compound & space group & system & theory & remark & result & experiment \\
\hline
YCu2 & Imma & - & r2SCAN & - & aggregate shear modulus 18.5 GPa; Young's modulus (isotropic average) 51.7 GPa; Poisson's ratio of a randomly oriented polycrystal 0.401; c$_{11}$ 134 GPa; c$_{12}$ 65.1 GPa; c$_{13}$ 95.6 GPa & - \\
D023 ZrAl3 & I4/mmm & - & optB86b-vdW & - & heat of formation -0.5 eV/atom & formation enthalpy -196 kJ/mol (Knudsen effusion) \\
ferroelectric LiNbO$_3$ & R3c, rhombohedral & - & revPBE+D3 & of the electrons alone, at long wavelengths & n 2.30; birefringence 0.0598 & refractive index 2.21 (at 1550 nm), size of the birefringence 0.086 (single crystal, at 633 nm) \\
rock-salt MgS & - & - & LAK & - & volume 18 Å³ per atom & volume 17.61 Å³/atom (diffraction) \\
alpha-Sn & - & - & BLYP & the same as without the splitting, since it has no polar mode & ω$_{max}$(Γ) with LO-TO splitting 158 cm^-1 & zone-centre LO phonon 197 cm⁻¹ (α-Sn, diamond structure, degenerate with TO) \\
La$_3$CuGeSe$_7$ & P6$_3$, hexagonal & based on the r²SCAN-rVV10 crystal structure & DD-r2SCANH with spin-orbit coupling & - & calculated smallest direct band-gap energy E$_g$,dir 2.25 eV & band gap 2.0 eV (hexagonal, approximate value) \\
beta-CdTeO$_3$ & - & r2SCAN-optimized structure & G₀W₀@r2SCAN & - & calculated smallest direct band-gap energy E$_g$,dir 4.45 eV & - \\
CsCl-type CsBr & Pm-3m & - & B3LYP & - & high-frequency relative permittivity 2.68 & electronic permittivity 2.78 (CsCl structure, 290 K) \\
KNbO3 & Pm-3m & - & MS2 & - & bulk modulus B 192 GPa & KNbO3 (Amm2): bulk modulus 142 GPa (high-pressure X-ray diffraction) \\
Hg$_3$AsS$_4$Br & P6$_3$mc, hexagonal & - & r2SCAN+rVV10 & - & volume 25 Å³ per atom & - \\
NaAsS2 & P21/c & - & r2SCAN+rVV10 & - & heat of formation -0.7 eV/atom & - \\
CrF3 & R-3c & - & revTPSS & in its own antiferromagnetic order & net magnetic moment μ 0.0 μB/atom & - \\
beta-MgMoO$_4$ & - & - & rev-vdW-DF2 & - & length of lattice vector a 10.335 Å; unit-cell edge length b 9.330 Å; lattice parameter c 7.069 Å; crystallographic angle β 106.91 degrees & - \\
Co3S4 & Fd-3m & - & PBE & - & volume 14 Å³ per atom & volume 14.91 Å³/atom (diffraction) \\
bromargyrite (AgBr) & - & r2SCAN-optimized structure & CAM-B3LYP & - & calculated E$_{gap}$ 4.8 eV & band gap 2.5 eV (powder, UV-vis diffuse reflectance) \\
hcp Hf & P6$_3$/mmc, hexagonal & - & r2SCAN0 & - & volume 23 Å³ per atom & volume 22.38 Å³/atom (diffraction) \\